DFT results

monoclinic ordered BiSbS$_{1.5}$Te$_{0.5}$Se (Pm) was studied in DFT-LDA, where its conduction-band effective mass equals 0.15 m_0.
A 2D slab of rhombohedral graphite (carbon) (R-3m) (1 layer) was studied in r²SCAN+rVV10 (remark: doubtful), where its workfunction equals 4.31 eV. In the lab, C (graphene, P63/mmc) shows a work function of 4.31 eV (monolayer, film, 300 K, scanning Kelvin probe microscopy with gold-calibrated tip).